Calculated properties

formula, space group, system, experiment, theory, remark, calculated least direct gap [eV]
rock-salt CaO, Fm-3m, -, "smallest direct gap 6.88 eV (NaCl type, single crystal, 2 K, direct gap at X point)", HSEsol, -, 5.62
chalcopyrite CuGaSe2, I-42d, on the r2SCAN structure, "band gap 1.63 eV (chalcopyrite, 298 K, one of two listed values)", hybrid DFT (HSE06), -, 1.35
molybdenum(II) iodide, Cmce, -, -, HSE06+D3, -, 2.53
Ba₃GeS₅, Pnma, -, "band gap 3.0 eV (orthorhombic, single crystal)", PBE0, -, 4.04
BaNd2Ti3O10, P21/m, -, -, revPBE+D3, 4f levels left out, 2.35
Cs₂Ag₂TiS₄, P4₂/mcm, -, -, PBE0, -, 3.70
BGSe, Pc, after r2SCAN+rVV10 structural relaxation, band gap 2.91 eV (80 K), G0W0 from r²SCAN, -, 3.08
SrHI₃O₉, P2₁/c, structure relaxed at the r²SCAN level, -, G0W0 from r²SCAN, -, 5.35
Rb₄Ge(P₂S₆)₂, C2/c, -, -, hybrid DFT (HSE06), -, 3.44
Li₂EuGeS₄, I4̄2m, structure relaxed at the r²SCAN level, -, LC-ωPBE, -, 7.25
caesium antimony iodide, P3̄m1, after r2SCAN+rVV10 structural relaxation, -, r²SCANh, -, 1.97
InGaO₃ II, -, -, "InGaO3 (β-Ga2O3 type, C2/m): band gap 3.3 eV (approximate)", B3LYP, -, 3.58
cadmium metasilicate, P2₁/c, -, "band gap 5.1 eV (powder, 10 K, synchrotron UV-VUV luminescence excitation edge)", HSE06+D3, -, 4.58
disodium trititanate, P2₁/m, -, "optical gap 3.7 eV (pristine, undoped, UV-vis diffuse reflectance)", HSEsol, -, 4.93
Ag7PbP3S12, P21/c, -, -, "HSE06, corrected for spin-orbit coupling", it relaxed far from the starting structure, 2.56
columbite-type calcium metaniobate, -, -, -, HSEsol, -, 5.50
silver orthomolybdate, Fd3̄m, structure relaxed at the r²SCAN level, "optical gap 3.38 eV (the highest of five samples, the lowest being 3.30 eV, at an unstated temperature, by diffuse reflectance, on a powder)", hybrid DFT (HSE06), -, 3.60
hexaindium heptasulfide, P2₁/m, structure relaxed at the r²SCAN level, "band gap 0.64 eV (single crystal, electrical conductivity and Hall coefficient against temperature)", G0W0 from r²SCAN, -, 1.07
tritantalum pentanitride, Cmcm, structure relaxed at the r²SCAN level, -, G0W0 from HSE06, -, 2.66
orthorhombic diantimony triselenide, Pnma, -, "smallest direct gap 1.17 eV (orthorhombic, 298 K)", MS2, -, 1.06
rhombohedral cesium trichlorogermanate, -, after r2SCAN+rVV10 structural relaxation, -, HISS, -, 2.77
B3 beryllium telluride, -, structure relaxed at the r²SCAN level, "smallest direct gap 4.1 eV (zinc blende, 300 K, optical reflection)", QSGW, -, 5.45
Ba₃Ta₂Se₉, P2₁/c, after r2SCAN+rVV10 structural relaxation, "band gap 1.6 eV (monoclinic Ba3TM2Se9 type, powder, 298 K, UV-vis diffuse reflectance)", r²SCANh, -, 2.02
B1 sodium hydride, -, -, -, r²SCAN0, -, 6.94